{"compound": "SnZr2Ba3O9", "space_group": "Cmmm, No. 65", "method": "SevenNet-0 (machine-learned potential)", "E_form [eV per atom]": -2.94}
{"compound": "LiNaO", "space_group": "F-43m, No. 216", "method": "PBEsol", "highest phonon frequency at q = 0 for the cell used in the calculation [1/cm]": 471.4}
{"compound": "Mg4SnGe", "space_group": "P4/mmm", "system": "N substituting for Ge, 1 in 4", "method": "PBE", "remark": "doubtful: it includes the strain energy of another functional's geometry", "substitutional energy [eV]": 1.21}
{"compound": "marcasite-type ruthenium diantimonide", "method": "PBE", "a-axis lattice constant [Å]": 6.018, "b lattice parameter [Å]": 6.744, "length of lattice vector c [Å]": 3.223, "ρ_calc [g/cc]": 8.748, "mean nearest-neighbour (NN) spacing [Å]": 2.649, "closest atom–atom distance [Å]": 2.649, "experimental value": "a = 5.951, b = 6.674, c = 3.179 Å (X-ray diffraction, on the paper's own axes), density = 9.063 g/cm³ (loellingite, 298 K)"}
{"compound": "C2Si (11-20)", "space_group": "P3m1, No. 156", "system": "7.4 Å film", "method": "SCAN", "remark": "doubtful: it includes the strain energy of another functional's geometry", "E_surf [J/m^2]": 2.46}
{"compound": "AlSc2 (10-10)", "space_group": "P63/mmc, No. 194", "system": "16.8 Å film", "method": "PBEsol", "calculated electronic band gap [eV]": 0.00}
{"compound": "gallium(II) selenide", "system": "neutral V_Ga defect in a sheet, under -0.8% of biaxial strain in its plane, 36-atom cell", "method": "PBEsol", "calculated largest spacing between adjacent energy levels near the Fermi level [eV]": 1.183, "calculated energy separation between the highest filled and lowest empty states [eV]": 0.000}
{"compound": "ordered Hf0.5Ti0.5O2 (100)", "space_group": "C2/m, No. 12", "system": "18.3 Å film", "method": "PBE+U", "electron affinity χ [eV]": 2.95}
{"compound": "tetragonal AGS (110)", "system": "4.1 Å film", "method": "HSE06@PBE", "electron affinity χ [eV]": 3.63}
{"compound": "ordered Ga0.8Al0.2P (11-20)", "space_group": "R3m, No. 160", "system": "3.8 Å film", "method": "LDA", "mean nearest-neighbour (NN) spacing [Å]": 2.267, "distance between the top and bottom atomic planes of the slab [Å]": 2.356, "closest atom–atom distance [Å]": 2.263}
{"compound": "HgYCsSe3", "space_group": "Cmcm, No. 63", "method": "MS2", "calculated electronic band gap [eV]": 1.83, "experimental value": "band gap = 2.54 eV (orthorhombic, single crystal, (001) face, measured on (001) crystal face)"}
{"compound": "WNbS2Te2", "space_group": "P3m1, No. 156", "system": "Bi_Te defect (next to 3 Nb), 12.5% Bi", "method": "PBEsol", "average DOS within approximately ±0.4 eV of the Fermi level [states/eV per atom]": 0.394}